DFT results

[DFT (r2SCAN)] CoNiPt₆ [Fm3̄m]: volume per atom = 14.4 Å³/atom
[DFT (r2SCAN)] C3PO2 [P1]: formation energy per atom = -0.92 eV atom⁻¹
[r²SCAN+rVV10] CaMg2Sb2 [P-3m1]: incompressibility = 45 GPa, shear modulus G = 30 GPa, Young's modulus of elasticity = 74 GPa
[DFT (PBE)] Rb3Eu2H7 [I4/mmm]: computed energy band gap = 0.00 eV
[DFT (r2SCAN)] FrScS₂ [I4̄2d]: volume per atom = 34.8 Å³/atom
[r²SCAN+U] LiNiIrO₄ [Imma]: magnetic moment per atom = 0.00 μB/atom
[hybrid DFT (HSE06)] SiNBr [Iba2]: computed energy band gap = 5.63 eV
[DFT (r2SCAN)] Sr₂Ag₁₇ [R3̄m]: volume per atom = 20.0 Å³/atom
[DFT (PBE)] Ba₂YSc₃O₈ [P4/mmm]: magnetic moment per atom = 0.00 μB/atom
[derived from the filling of voids (a learned potential's choice of filling)] Y₂CrVO₈ [F222]: Li insertion capacity = 64 mAh/g
[DFT (PBE)] Ti₂Nb [I4/mmm]: volume per atom = 17.5 Å³/atom
[DFT (r2SCAN)] Pt₂Sn₃ [P6₃/mmc]: D_calc = 10.51 g/cm3, crystal binding energy relative to isolated atoms = 4.68 eV atom⁻¹, DOS(EF) = 0.33 per eV per atom
[r²SCAN+U+rVV10] TiCl₃ [C2/m]: formation energy per atom = -1.86 eV atom⁻¹; vs measured: TiCl3 (phase not stated): formation enthalpy = -722.1 kJ/mol (298 K)
[DFT (r2SCAN)] ScB₂CO₆ [P1̄]: formation energy per atom = -2.45 eV atom⁻¹
[DFT (r2SCAN)] UGa₂ [P6/mmm]: largest atomic magnetic moment = 2.56 μ_B, μ0M = 0.00 T, abs((N_↑ − N_↓)/(N_↑ + N_↓)) at EF = 0.0 %, E(lowest non-FM order) − E(FM) = -93 meV per magnetic atom; vs measured: ordered moment = 3 μB (for U, neutron diffraction), saturation moment per atom = 1.023 μB (4.2 K, saturation magnetization along the easy a axis)
[DFT (r2SCAN)] NaMgVO₄ [R3̄]: D_calc = 2.80 g/cm3, formation energy ΔEcp relative to the most competing phases = 9 meV atom⁻¹, crystal binding energy relative to isolated atoms = 5.35 eV atom⁻¹
[hybrid DFT (HSE06)] Li3NbS4 [P-43m]: computed minimum direct band gap = 4.06 eV
[DFT (r2SCAN)] FeI₂ [Pnnm]: computed energy band gap = 0.80 eV
[DFT (r2SCAN)] EuMg₂Sb₂ [P3̄m1]: largest atomic magnetic moment = 6.93 μ_B, μ0M = 0.00 T, E(lowest non-FM order) − E(FM) = -1 meV per magnetic atom; vs measured: saturation moment per atom = 1.4 μB (trigonal CaAl2Si2-type, single crystal, in a saturating field, 1.8 K, isothermal magnetization up to 5.5 T)
[r²SCAN+rVV10] RbPaS₃ [P6₃/mmc]: D_calc = 4.45 g/cm3, formation energy ΔEcp relative to the most competing phases = 44 meV atom⁻¹, crystal binding energy relative to isolated atoms = 5.15 eV atom⁻¹
[DFT (r2SCAN)] TaW2Os [P42/mmc]: formation energy per atom = -0.10 eV atom⁻¹
[DFT (PBE)] Sc₂NiB₆ [P2/m]: D_calc = 4.26 g/cm3, formation energy ΔEcp relative to the most competing phases = 15 meV atom⁻¹, crystal binding energy relative to isolated atoms = 6.26 eV atom⁻¹, DOS(EF) = 0.25 per eV per atom
[DFT (PBE)] MnRhIr₂ [P4/mmm]: largest atomic magnetic moment = 2.54 μ_B, μ0M = 0.00 T, abs((N_↑ − N_↓)/(N_↑ + N_↓)) at EF = 0.0 %, E(lowest non-FM order) − E(FM) = -299 meV per magnetic atom
[DFT (r2SCAN)] Lu₃Ta₂N₆ [I4/mmm]: volume per atom = 13.2 Å³/atom
[hybrid DFT (HSE06)] cubic antiperovskite Sr₃BiN: formation energy per atom = -0.94 eV atom⁻¹
[DFT (r2SCAN)] Hg2NiWO6 [P1]: largest atomic magnetic moment = 1.57 μ_B, μ0M = 0.00 T
[r²SCAN+rVV10] SrCaS₂ [P4/nmm]: magnetic moment per atom = 0.00 μB/atom
[hybrid DFT (HSE06)] Pb2MgWO6 [R3]: computed energy band gap = 3.36 eV
[r²SCAN+U] FeCr2O4 [I41/amd]: formation energy per atom = -2.17 eV atom⁻¹; vs measured: FeCr2O4 (chromite, Fd-3m): formation enthalpy = -1444.7 kJ/mol (298 K)
[DFT (r2SCAN)] KNaLiP [F4̄3m]: computed energy band gap = 2.25 eV
[mBJ] beta-RuP₄: computed Eg^dir − Eg (mBJ) = 0.17 eV
[DFT (r2SCAN)] MgBe₃SiC₃ [R3m]: formation energy per atom = -0.10 eV atom⁻¹